Simulation summary

hexagonal tungsten disulfide (WS2) (P6_3/mmc), sheet, 4 layers / LDA / ionization energy 5.26 eV; vs experimental value: WS2 (R3m): ionisation energy 5.74 eV (film, 1 layer)
(11-20)-oriented trigonal Ge5Si surface (P3m1), 4.0 Å film, hydrogen-capped / HSE06 / ionization energy 5.43 eV
(001)-oriented alpha-cristobalite silica surface (P4_12_12), 8.8 Å film / PBE / ionization energy 8.15 eV; vs experimental value: SiO2 (amorphous): ionisation energy 9.4 eV
(11-20)-oriented trigonal PbSnSSe surface (P3m1), 6.2 Å film / PBE / ionization energy 4.86 eV
Zr8S12TeSe3, sheet / PBE / ionization energy 5.71 eV
PbO (Pmn21), sheet, 4 layers / rev-vdW-DF2 / ionization energy 4.76 eV
(100)-oriented anatase-type tin dioxide surface (I4_1/amd), 4.0 Å film / r²SCAN / ionization energy 7.66 eV; vs experimental value: SnO2 (P42/mnm): ionisation energy 8.6 eV
(001)-oriented NaCl-type thallium iodide surface, 10.7 Å film / PBE / ionization energy 5.37 eV; vs experimental value: TlI (Cmcm): ionisation energy 5.6 eV (photoelectric emission)
(001)-oriented monoclinic HfSnO4 surface (P2_1/c), 10.7 Å film / r2SCAN+rVV10 / ionization energy 6.99 eV
lanthanum gallate (LaGaO3), (100) film, about 8 Å thick, with S for the outermost O / PBEsol+D3(BJ) / ionization energy 6.35 eV
NbNO (I41md), (100) surface, 7.8 Å film / PBEsol / ionization energy 6.41 eV
(001)-oriented rock-salt strontium sulfide surface, 9.0 Å film / PBEsol / ionization energy 4.54 eV
(11-20)-oriented CuPt-ordered In0.5Ga0.5Sb surface, 4.5 Å film / r²SCAN / ionization energy 5.05 eV
In6TeSe3S2, sheet / PBEsol (remark: doubtful) / ionization energy 6.13 eV
(100)-oriented tetragonal KMgBi surface (P4/nmm), 9.7 Å film / HSE06@PBE / ionization energy 3.70 eV
(010)-oriented monoclinic In2GaAl2As5 surface (Cm), 8.3 Å film / LDA / ionization energy 5.32 eV
(010)-oriented monoclinic Al2GeSiO7 surface (Cm), 3.9 Å film / PBEsol / ionization energy 5.72 eV
(11-20)-oriented rhombohedral HfSiC2 surface (R3m), 6.6 Å film / PBE0@PBE / ionization energy 4.54 eV
(11-20)-oriented rhombohedral ordered PbSe0.5Te0.5 surface (R-3m), 9.0 Å film / HSE06@PBE / ionization energy 5.12 eV
InGaAsBi (R3m), (11-20) surface, 6.6 Å film / r²SCAN / ionization energy 4.62 eV
MgTaNbO6 (P-421m), (100) surface, 7.1 Å film / PBEsol / ionization energy 7.93 eV
Sn2GeS2Se4, sheet / PBEsol (remark: doubtful) / ionization energy 5.73 eV
tetragonal lead fluoride (PbF2) (P4_12_12), (001) face, 6.0 Å film / PBEsol / ionization energy 5.96 eV
(010)-oriented monoclinic ordered In0.2Ga0.8P surface (Cm), 7.8 Å film / optB88-vdW / ionization energy 5.55 eV
(10-10)-oriented hexagonal zinc telluride surface (P6_3mc), 3.7 Å film / PBEsol / ionization energy 5.38 eV; vs experimental value: ZnTe (F-43m): ionisation energy 5.79 eV
hexagonal magnesium sulfide (MgS) (P6_3mc), (10-10) face, 3.5 Å film / RPBE / ionization energy 5.85 eV
B4P3N, sheet / HSE06 / ionization energy 5.65 eV
(010)-oriented orthorhombic ordered Sn0.5Ge0.5N surface (Ima2), 11.5 Å film / HSE06@PBE / ionization energy 4.77 eV
(100)-oriented matlockite-type BaFI surface (P4/nmm), 6.9 Å film / HSE06@PBE / ionization energy 5.44 eV
monoclinic BiSb3Te6 (Pm), sheet, 1 layer / PBE+D3(BJ) / ionization energy 5.01 eV
(001)-oriented perovskite sodium magnesium fluoride surface (Pnma), 10.7 Å film / HSE06@PBE / ionization energy 9.81 eV
(110)-oriented tetragonal ordered RbCl0.5Br0.5 surface (P4/mmm), 14.5 Å film / PBE / ionization energy 5.37 eV